At the GLLB-SC level, WSeTe [P-3m1] shows a hole mass (harmonic mean over directions) of 1.131 m_e.
According to LDA, SnTiS₄ [C2/m] has a formation energy of -1.00 eV/atom.
At the PBEsol level, N on the C site (next to 4 Si) in HfSiC₂ [P3m1] (25% N) (remark: doubtful) shows a net spin moment of the cell of 0.494 μB and a largest spin moment on one atom of 0.157 μB.
At the HSE06@PBE level, Ca on the Cd site in CdH₂O₂ [P3̄m1] (1 in 9) shows a computed widest gap near the Fermi level of 3.497 eV and a computed gap between filled and empty levels of 3.497 eV. Measurements on CdH2O2 (P-3m1) find a band gap of 4.45 eV (nanostructure, 40 nm, optical absorption).
At the PBE level, In₂Sc₂YN₅ (010) [Imm2] (9.2 Å film) shows an ionization energy of 3.71 eV.
According to r2SCAN+rVV10, Sn₂Pb₅S₄Se₃ [Imm2] has a formation energy of -0.63 eV/atom.
According to WC, the (010) surface of TiGeSi [Fdd2] (10.7 Å film) has a computed band gap of 0.00 eV.
According to SCAN, Ga2NP [P3m1] has a density of states within about 0.4 eV of the Fermi level of 0.058 states/eV per atom.
According to LDA, the (100) surface of GeSc2Te4 [I-4m2] (8.7 Å film) has an electron affinity of 4.49 eV.
According to PBE, O on the N site (site 6 of 6) in Nb₃TiHf₂N₆ [P3m1] (4.17% O) has a lattice constant a of 3.028 Å, a lattice constant c of 16.49 Å, a mean distance from the doped site to its 6 nearest neighbours of 2.286 Å and a change in volume per atom of 0.143 %.
At the HSE06@PBE level, GeC5Si2 [Cm] shows a computed band gap of 2.05 eV.
According to PBEsol, PtSeTe (112̄0) [P3m1] (3.9 Å film) has an electron affinity of 4.06 eV.